- HgZnSTe in I212121, +0.75% uniaxial strain along [001]: DFT-PBEsol minimum optical phonon frequency ω_min at the Γ point (imaginary modes negative) 34.12 cm-1, directionally averaged lattice thermal conductivity κ_L at 300 K 1.758 W m-1 K-1, orientation-averaged phonon thermal conductivity at 300 K for isotopically pure material 1.773 W m-1 K-1
- Rb3Cl2Br in P-3m1: DFT-PBEsol ε_s 5.4
- Mo4AuC2As in P-6m2: PET-OMat-S (machine-learned potential) minimum optical phonon frequency ω_min at the Γ point (imaginary modes negative) 63.85 cm-1
- YTiInAl in P4mm: DFT (r2SCAN) (remark: not the ground state; doubtful) maximum spin magnetic moment on a single atom 1.137 μ_B
- TiNb3C2 in P3m1: DFT-PBEsol volume 13.5 Å^3/atom
- MnS2 in P-3m1: BEEF-vdW (remark: without LO-TO splitting) ω_max(Γ) 351 cm-1 [experiment: MnS2 (pyrite, Pa-3): highest zone-centre phonon 480 cm⁻¹ (powder, Raman scattering in diamond anvil cell)]
- Pb2SeTe in P4/nmm, +2.4% biaxial strain in the (001) plane, other dimensions held: DFT (r2SCAN) (remark: doubtful) strain energy 13.64 meV/atom
- vanadium diarsenide in C2/m: DFT (r2SCAN) average distance from the V site to its 11 nearest neighbors 2.738 angstrom
- Hg5S2SeTe2 in R3m: PET-OMat-S (machine-learned potential) volume 31.6 Å^3/atom
- Ir4Sb4Se3S in R3: hybrid DFT (HSE06) calculated direct gap E_g,dir 2.124 eV
- TiHfNiAu in P4mm, on the lattice of TiTaNiAu: optB88-vdW calculated band gap 0.00 eV
- CaRhAl4Si2 in P4/mmm: DFT-PBEsol single-crystal elastic constant C33 175.2 GPa, single-crystal elastic constant C44 61.84 GPa, Poisson's ratio (Voigt–Reuss–Hill average) 0.257, longitudinal sound speed in the polycrystalline material 6.877 km s⁻¹, v_t (polycrystal) 3.931 km s⁻¹, Debye temperature (elastic) 499.7 K
- VCr3 in Fm-3m: DFT (LDA) calculated band gap 0.00 eV
- potassium tellurate in I4/mmm: DFT (LDA) hole effective mass m_h* harmonically averaged over directions 2.054 m₀
- Ti6Sc2O in P-3m1: MACE-MPA-0 (machine-learned potential) minimum optical phonon frequency ω_min at the Γ point (imaginary modes negative) 112.1 cm-1
- CdZn3Se4 in P-4m2: DFT (r2SCAN) volume 24.2 Å^3/atom